First-principles data

Task: estimate the DFT (PBEsol) result for V_Rh^{×} (next to 4 Co and 8 Rh) in orthorhombic FeRh4Co [No. 47] (48 atoms/cell) (remark: doubtful).
Answer: density of states within about 0.4 eV of the Fermi energy 1.345 states/eV per atom, degree of spin polarisation around E_F -2.74 %, total spin moment m_s of the cell 14.92 μ_B and max. atomic spin moment m_s 2.492 μ_B

Q: What does optB86b-vdW give for a neutral C interstitial in Mo3Cr2N5 [P-6m2] (40-atom cell)?
A: The density of states within about 0.4 eV of the Fermi energy is 0.638 states/eV per atom.

Task: estimate the HSE06 hybrid DFT result for a (001)-oriented surface of cubic PbTe2 [No. 205] (7.6 Å thick film).
Answer: ionization potential 4.71 eV

Task: estimate the DFT (PBEsol) result for V_P^{×} in tetragonal Sc4PS4 [No. 87] (36 atoms/cell).
Answer: density of states within about 0.4 eV of the Fermi energy 0.399 states/eV per atom

Task: estimate the r2SCAN meta-GGA result for a (110)-oriented surface of orthorhombic SrPtIn4 [No. 63] (4.4 Å thick film).
Answer: surface energy γ 0.81 J/m^2

Q: What does r2SCAN meta-GGA give for a (110) film of FeSi (~14 Å thick, outermost Fe replaced by Os)?
A: The density of states within about 0.2 eV of the Fermi energy is 0.303 states/eV per atom.

Task: estimate the HSE06 hybrid DFT result for orthorhombic Nb4SiC2 [No. 63].
Answer: density of states within about 0.4 eV of the Fermi energy 0.322 states/eV per atom

Task: estimate the mBEEF result for Ni8Au [I4/mmm].
Answer: density of states within about 0.4 eV of the Fermi energy 1.107 states/eV per atom, degree of spin polarisation around E_F -74.02 % and max. atomic spin moment m_s 0.796 μ_B

Q: What does rVV10 give for tetragonal UNI [No. 129]?
A: The average volume per atom is 24.5 Å^3/atom.
When UNI (P4/nmm) is measured, the volume is 24.43 Å³/atom (diffraction).

Task: estimate the MS0 result for As_i^{×} in cubic RuPdAs [No. 216] (vs. pure elements, 48 atoms/cell) (remark: doubtful: it includes the strain energy of another functional's geometry).
Answer: E_form 0.94 eV

Q: What does r2SCAN meta-GGA give for Sc3AlO6 [Cmc21]?
A: The formation energy is -3.66 eV atom⁻¹.

Task: estimate the TM result for V_Zn^{×} (next to 4 Rh, 3 Si and 4 Zn) in trigonal MgRh2Zn3Si2 [No. 156] (32 atoms/cell).
Answer: density of states within about 0.4 eV of the Fermi energy 0.326 states/eV per atom

Q: What does r²SCAN+rVV10 give for a (11-20)-oriented surface of hexagonal Ru4Rh3Ni [No. 187] (4.0 Å thick film) (remark: doubtful: it includes the strain energy of another functional's geometry)?
A: The surface energy γ is 3.26 J/m^2.

Q: What does vdW-DF-C09 give for Pd_Ge in α-PbO2-type GeO2 (site fraction 1/8) (remark: doubtful: it includes the strain energy of another functional's geometry)?
A: The ΔE_sub is 3.65 eV.

Task: estimate the HISS result for tetragonal EuPdGe3 [No. 107].
Answer: calculated VBM–CBM gap 0.00 eV

Task: estimate the DFT (PBEsol) result for a (010)-oriented surface of monoclinic CuGeO3 [No. 14] (13.5 Å thick film) (remark: doubtful: two programs disagree under PBEsol).
Answer: max. atomic spin moment m_s 0.613 μ_B

Task: estimate the r²SCAN-L result for V_S^{×} (site 3 of 7) in trigonal ZrSn3S7Te [No. 156] (vs. pure elements, 36 atoms/cell) (remark: doubtful: it includes the strain energy of another functional's geometry).
Answer: E_form 1.53 eV

Q: What does HSE06 hybrid DFT give for cubic Pb2HfNbO6 [No. 225]?
A: The density of states within about 0.4 eV of the Fermi energy is 0.334 states/eV per atom.

Q: What does DFT (PBEsol) give for the (110) surface of TiVCrMn [F-43m] (6.2 Å film) (remark: doubtful)?
A: The magnetization M is 0.43 μB/atom.

Task: estimate the HISS result for a sheet of triclinic In2SiS3 [No. 2] (1L nanosheet).
Answer: calculated VBM–CBM gap 3.20 eV

Task: estimate the r2SCAN meta-GGA result for cubic Ta2WRu [No. 225].
Answer: length of lattice vector a 6.379 Å

Task: estimate the optPBE-vdW result for a (11-20)-oriented surface of rhombohedral Mg4RhAu2Ag [No. 166] (4.5 Å thick film).
Answer: calculated VBM–CBM gap 0.00 eV

Task: estimate the DFT-LDA result for Cu2ZnO4 [Fd-3m].
Answer: magnetization M 0.36 μB/atom

Q: What does r²SCAN+rVV10 give for Pd_Sc in NaCl-type ScSe (site fraction 1/16)?
A: The density of states within about 0.4 eV of the Fermi energy is 0.570 states/eV per atom.